rhombohedral CrMgCl<sub>6</sub> (space group R-3, #148); PBEsol; volume per atom: 20.7 Å³ per atom
cubic InAuHf (space group F-43m, #216); PET-MAD-S 1.6 (machine-learned potential); volume per atom: 22.1 Å³ per atom
tetragonal Al<sub>2</sub>PtMo (space group P4/mmm, #123); HSE06; volume per atom: 14.6 Å³ per atom
CoAl7 (space group P2/m); HSE06; volume per atom: 14.9 Å³ per atom
orthorhombic Cu<sub>2</sub>GeS<sub>3</sub> (space group Imm2, #44); r²SCAN+SOC; volume per atom: 18.3 Å³ per atom
tetragonal PbBaCl<sub>4</sub> (space group P4/mmm, #123); rSCAN; volume per atom: 30.3 Å³ per atom
tetragonal ZrSb<sub>2</sub> (space group I4/mcm, #140); HSE06; volume per atom: 23.9 Å³ per atom; vs lab value: ZrSb2 (Pnnm): volume 24.13 Å³/atom (diffraction)
cubic Ni<sub>3</sub>Mo (space group Pm-3n, #223); PBEsol; volume per atom: 11.6 Å³ per atom; vs lab value: Ni3Mo (Pmmn): volume 11.90 Å³/atom (diffraction)
orthorhombic Zn<sub>3</sub>MgS<sub>3</sub>Se (space group Amm2, #38), -1% biaxial strain parallel to (001); PBEsol; volume per atom: 20.7 Å³ per atom
orthorhombic CuSn<sub>3</sub>O<sub>4</sub> (space group Amm2, #38); rVV10; volume per atom: 18.2 Å³ per atom
rhombohedral Ca<sub>2</sub>AsPS<sub>6</sub> (space group R3, #146), -0.5% biaxial strain parallel to (0001); HSE06+D3; volume per atom: 24.9 Å³ per atom
NaCdIrH6 (space group F-43m); N12; volume per atom: 9.1 Å³ per atom
orthorhombic SnSi<sub>3</sub> (space group Pmmn, #59), -1.5% uniaxial strain parallel to [010]; r²SCAN; volume per atom: 23.2 Å³ per atom
tetragonal NiPtIr<sub>2</sub> (space group I-4m2, #119); r²SCAN+rVV10; volume per atom: 13.5 Å³ per atom
Sc2AuIn (space group P4/mmm); r²SCAN; volume per atom: 20.9 Å³ per atom
tetragonal ZnBaSr<sub>4</sub> (space group P4/mmm, #123); WC; volume per atom: 40.9 Å³ per atom